At the ωB97X-D3(BJ) level, gaseous Mo(PF3)5⁺ (doublet, cation of: pentakis(trifluorophosphine)molybdenum) shows a shortest Mo-P distance (center to ligand) of 2.316 Å, a longest Mo-P distance (center to ligand) of 2.425 Å, a smallest P-Mo-P angle of 85 degrees and a largest P-Mo-P angle of 179 degrees. At the RPBE//rev-vdW-DF2 level, atomic Ir adsorbed on Si-terminated IrSi(011) (axes b < a < c) (slab area 1.57 × 10⁻¹⁴ cm² per cell) (remark: not checked against measurements) shows a mean formation energy per adsorbate (0.6 per nm², against Ir(s)) of 1.08 eV, a mean formation energy per adsorbate (17.8 per nm², against Ir(s)) of 0.43 eV and a mean formation energy per adsorbate (19.1 per nm², against Ir(s)) of 0.44 eV. At the GGA-PBEsol level, Ni2Si2Y (space group I4/mmm, No. 139) shows a lattice constant a of 3.9218 Å and a lattice constant c of 9.4598 Å. In experiments on Ni2Si2Y (I4/mmm), a = 3.955, c = 9.568 Å (powder, X-ray diffraction). At the B2GP-PLYP-D3(BJ)//ωB97X-D3(BJ) level, the gas-phase dissociation In(OiPr) → In + OiPr (remark: not checked against measurements) shows a bond dissociation energy at 0 K of 3.60 eV. According to LAK on r2SCAN geometries, an O atom (bonded to 3 In and 1 Zn at 2.07 to 2.35 Å) in amorphous InGaZnO_x (In/Ga/Zn molar ratio 2/1/1) (melt-quench model no. 5, without defects) (remark: such values missed their lab check; a learned potential made the glass) has a quadrupole coupling C_Q of ¹⁷O of -2.55 MHz. At the HSE06-D3(BJ)//r2SCAN+rVV10 level, the etch step (*Ge)2(*SiF)GeF + HF(g) → (*Ge)2GeF2 + *SiHF (HF breaking the Ge-Si dimer bond) on Si0.5Ge0.5(100)-(2×1), with one F on each dimer atom (1.22 nm² cell) (remark: r2SCAN+rVV10 missed its lab check on barriers; one random arrangement of the alloy) shows an activation barrier (from the adsorbed state) of 1.58 eV, a transition-state energy (relative to the separated reactants) of 1.25 eV and a reverse barrier of 1.89 eV. At the RPBE//rev-vdW-DF2 level, the reaction N2* → 2 N* on Rh(111) precovered with 6.0 N per nm² (1.01 nm² cell) (remark: not checked against measurements; the layer rearranges into a lower form than its reference; the layer has a lower arrangement that the search missed) shows a reaction energy (each species adsorbed separately) of 1.57 eV. At the rev-vdW-DF2//r2SCAN+rVV10 level, the reaction Sb (second layer) + Si (top layer) → Sb (top layer) + Si (second layer) (direct exchange between the top two layers; the two bonded atoms swap places directly, with no adatom or vacancy to help) on clean strained Si(001)-(2×1), ε_∥ = +3.0% (slab model with a 2.51 nm² lateral cell) (remark: not checked against measurements; a bare dimer is flat rather than buckled in some state; its electronic state is in doubt; on this stretched face a flat dimer may be lower) shows a reaction energy of -0.80 eV. At the GGA-PBEsol level, the tetragonal (P42/nmc) phase of HfO2 doped with Sr on 6.25% of cation sites, with 3.12% of the O sites vacant for charge compensation (unstressed, disorder represented by a single Hf30Sr2O62 quasirandom cell) (remark: the same calculation in r2SCAN+rVV10 missed its lab check; the tetragonal cell is distorted, and is tetragonal only on average; linear only in small fields) shows a mean static permittivity (at fixed strain) of 32.4, a lowest principal static permittivity (at fixed strain) of 29.5, a middle principal static permittivity (at fixed strain) of 30.4 and a highest principal static permittivity (at fixed strain) of 37.2. According to PBEsol on r2SCAN geometries, gold diffusing by the vacancy mechanism in Mo2N (dimolybdenum nitride) (space group I4_1/amd, No. 141) (substituting for Mo, as a complex with a vacant Mo site) (remark: not checked against measurements; the host's order may not be its lowest; the perfect host can distort, which makes this less sure; may not be converged with the cell's size) has a solute-vacancy binding energy (positive if they attract) of 0.83 eV. At the r2SCAN-D4//ωB97X-D3(BJ) level, the gas-phase ligand-exchange reaction WF6 + AlH(CH3)2 → WHF5 + Al(CH3)2F (remark: not checked against measurements) shows a reaction enthalpy at 298 K of -12.4 kJ/mol. According to PBEsol on rescaled r2SCAN geometries, an isolated 1.77 nm thick (100) slab of CoSi2 (cobalt disilicide) (space group Fm-3m, No. 225) (13 atomic planes, both outermost planes Si, [001] transport at 300 K) (remark: not checked against measurements) has a ballistic conductance per width (Fermi level shifted by -0.2 eV) of 19.7 G₀/nm, a ballistic conductance per width (Fermi level shifted by -0.1 eV) of 20.2 G₀/nm, a ballistic conductance per width (Fermi level shifted by +0.1 eV) of 18.6 G₀/nm and a ballistic conductance per width (Fermi level shifted by +0.2 eV) of 17.5 G₀/nm. According to GGA-PBEsol, wz-AlN:Zn,Hf with 16.7% Zn and 16.7% Hf as percentages of all cation sites ((0001) film, -2% biaxial strain, one Al32Zn8Hf8N48 SQS, single-domain) (remark: not checked against measurements) has an elastic constant C11 of 319 GPa, an elastic constant C12 of 155 GPa, an elastic constant C13 of 125 GPa, an elastic constant C33 of 290 GPa and an elastic constant C44 of 76 GPa. According to r2SCAN+rVV10//rev-vdW-DF2, splitting of surface-bound AlH(acac) into AlH* and acac* at Co(0001) (acac: acetylacetonate) (remark: the same calculation in rev-vdW-DF2 missed its lab check) has an activation barrier from the adsorbed reactant of 1.53 eV. According to HISS, substitutional iridium on the silicon site (Ir_Si) in low quartz (silica) (spin-polarized, total moment 1 μB at charge state -2 and 2 μB at charge state -3, not the lowest-energy structure but a metastable one at charge state -2) (remark: a lower electronic state was found; the spin is unsure; an unsure charge correction; such values missed their lab check) has an emission width at 0 K (hole capture at charge -3) of 0.59 eV. At the RPBE level, RuAl (ruthenium aluminide) (space group Pm-3m, No. 221) ([111] tensile deformation with full transverse and shear relaxation) (remark: the same calculation in r2SCAN missed its lab check; in r2SCAN an instability sets in before the peak) shows an ideal tensile strength (first peak of the true stress) of 21.0 GPa. At the scalar-relativistic MP2 level, an isolated neutral Sc–Zn atom pair (most stable electronic state found, E = 0 for the dissociated atoms) (remark: not checked against measurements) shows an interaction energy (1.1 Å apart) of 56.74 eV, an interaction energy (1.2 Å apart) of 37.58 eV, an interaction energy (1.3 Å apart) of 25.31 eV, an interaction energy (1.4 Å apart) of 17.52 eV, an interaction energy (1.5 Å apart) of 12.46 eV and an interaction energy (1.6 Å apart) of 8.923 eV. At the r2SCAN ΔSCF on r2SCAN+rVV10 geometries level, a C atom (in C6H17N2OZr; bonded to 3 H and C; one of 2 alike) of the adsorbed product of the step O-Zr(NEtMe)3* + H2O → O-Zr(NEtMe)2(OH)* + HNEtMe (earlier: Zr(NEtMe)4 binds at O-H and loses NEtMe as HNEtMe) on hydroxylated m-ZrO2(-111) at a bridging OH coverage of 4.5 nm⁻² (at a coverage of 0.75/nm²) (remark: its lab check passed, but had no case like this; the product may have lower forms) shows a core-level C 1s binding energy (from the vacuum level of the adsorbate-free surface, calibrated to one measured line) of 289.76 eV. According to B2GP-PLYP-D3(BJ)//ωB97X-D3(BJ), the gas-phase ion-pair formation e⁻ + NF2Br → NF2⁺ + Br⁻ + e⁻ (remark: not checked against measurements) has a thermochemical threshold energy at 0 K of 9.33 eV. At the detailed balance with unit sticking on r2SCAN+rVV10//rev-vdW-DF2 level, CH3Cl(ads) on Ti5Si3(0001) with Si/Ti termination (remark: the same calculation in rev-vdW-DF2 missed its lab check on binding energies; run without spin, with rev-vdW-DF2's change with spin added; the program warned about an electronic state; some starts fell apart, so it may be short-lived) shows a log10 of the desorption rate constant in s⁻¹ (200 °C) of 7.2, a log10 of the desorption rate constant in s⁻¹ (300 °C) of 8.5 and a log10 of the desorption rate constant in s⁻¹ (400 °C) of 9.4. According to r2SCAN+rVV10, wurtzite Al0.75Sc0.25N with Si on 2.08% of the cation sites and C on 2.08% of the anion sites (stress-free, one quasi-random Al35Sc12SiCN47 cell) has a mean Born effective charge of Al (perpendicular to c) of 2.61 e, a mean Born effective charge of Al (along c) of 2.74 e, a mean Born effective charge of Sc (perpendicular to c) of 3.01 e, a mean Born effective charge of Sc (along c) of 3.27 e, a mean Born effective charge of Si (perpendicular to c) of 2.97 e and a mean Born effective charge of Si (along c) of 3.21 e. At the r2SCAN meta-GGA level, the complex formed by a silicon-on-carbon antisite and substitutional vanadium on the silicon site in 4H-silicon carbide (4H polytype, charge +1, C3v symmetry, atom: the defect's Si, with 3 Si and 1 V as neighbours) shows an on-site force constant (stiffest axis, with all other atoms held) of 22.3 eV/Å², an on-site force constant (middle axis, with all other atoms held) of 21.7 eV/Å² and an on-site force constant (softest axis, with all other atoms held) of 21.5 eV/Å². At the ωB97X-D3(BJ) level, gaseous MnH2 (name: manganese dihydride) shows a Mn-H distance (center to ligand) of 1.697 Å and a H-Mn-H angle of 180 degrees. At the r2SCAN+rVV10 level, the band of the in-plane vibration of H bonded to three Ru (the higher in wavenumber of 2 such; one mode per cell) at the reacting site before the step Et* + H* → C2H6 (earlier: C2H6 dissociates at a bond to H) on clean Ru(0001) (computational cell 1.0 nm² in area) (remark: not checked against measurements) shows an infrared intensity (per cell, field normal to the surface) of 0.0 km/mol. At the HISS level, an interstitial fluorine atom (F_i) in m-hafnia (spin-polarized, total moment 2 μB at charge state +1 and 1 μB at charge state 0, not the lowest-energy structure but a metastable one at charge state +1) (remark: the same atoms are lower as another defect; the host also self-traps holes; from an extrapolated curve; such barriers missed their lab check, and real ones can be far lower) shows a classical capture barrier from the configuration-coordinate curves (hole capture at charge 0) of 0.05 eV and a Marcus capture barrier (hole capture at charge 0) of 0.05 eV. According to r2SCAN+rVV10, a shorted parallel-plate capacitor made of (0001)-oriented WZ Al0.67Sc0.33N and (111)-oriented, zirconium-terminated ZrN electrodes (film thickness: 8 cation planes, alloy order: zigzag minority-cation chains, electrodes: rock-salt ZrN strained to the film, interfaces: abrupt, single domain, plane order: tail to head of P) (remark: not checked against measurements) has an out-of-plane polar cation-anion offset in cation plane 1 of 0.51 Å, an out-of-plane polar cation-anion offset in cation plane 2 of 0.49 Å, an out-of-plane polar cation-anion offset in cation plane 3 of 0.49 Å, an out-of-plane polar cation-anion offset in cation plane 4 of 0.49 Å, an out-of-plane polar cation-anion offset in cation plane 5 of 0.49 Å and an out-of-plane polar cation-anion offset in cation plane 6 of 0.49 Å. According to HSE06-D3(BJ)//r2SCAN+rVV10, the reaction Si-H* + Ge2H6 → Si-GeH2(GeH3)* + H2 on Si(100)-(2×1), with one H on each dimer atom (1.18 nm² cell) (remark: not checked against measurements) has a reaction energy (from the separated reactants to the separated products, with the product in its lowest form found) of -0.63 eV. At the transition-state theory with Eckart tunneling on ωB97M-V//ωB97X-D3(BJ) level, the protolytic elimination of CH3CHCH2 from Ir(CH2CHCH2)(CO)3 + HCOOH to form Ir(HCOO)(CO)3 in the gas phase (remark: this method missed its lab check on rates) shows a log10 of the reaction probability per collision (100 °C, high-pressure limit) of -19.7, a log10 of the reaction probability per collision (200 °C, high-pressure limit) of -16.7, a log10 of the reaction probability per collision (300 °C, high-pressure limit) of -14.7 and a log10 of the reaction probability per collision (400 °C, high-pressure limit) of -13.3. At the CCSD(T)//ωB97X-D3(BJ) level, gaseous SiEtF3 (name: ethyltrifluorosilane) (remark: not checked against measurements) shows a vertical ionization energy of 12.20 eV and an adiabatic ionization energy of 10.91 eV. According to r2SCAN on r2SCAN+rVV10 geometries, intact adsorbed NH3 on bare TiSi2 (001) substrate (C54 phase) (at a coverage of 0.64/nm²) (remark: the thin slab distorts; the surface is metastable, as it has a lower form) has a work function with the adsorbate of 3.27 eV. According to HSE06-D3(BJ)//r2SCAN+rVV10, the reaction Cu* + Hacnac(g) → Cu(acnac)* + H* (on O) (acnac = 4-iminopent-2-en-2-olate) at a top Cu atom (originally bonded to 1 O) on bare Cu2O(111) (1.24 nm² cell) (remark: not checked against measurements; its electronic state is in doubt) has a reaction energy of the ligand's uptake of -0.72 eV. According to rev-vdW-DF2//r2SCAN+rVV10, the reaction N-H* + Mo(NtBu)2(NMe2)2 → N-Mo(NtBu)2(NMe2)* + HNMe2 (first ligand exchange) on β-Si3N4(0001) with 6.0 NH2 and 6.0 NH per nm² (1.50 nm² cell) (remark: r2SCAN+rVV10 missed its lab check on barriers) has an activation barrier (from the adsorbed state) of 0.94 eV, a transition-state energy (relative to the separated reactants) of 0.29 eV and a reverse barrier (from the adsorbed products) of 0.55 eV.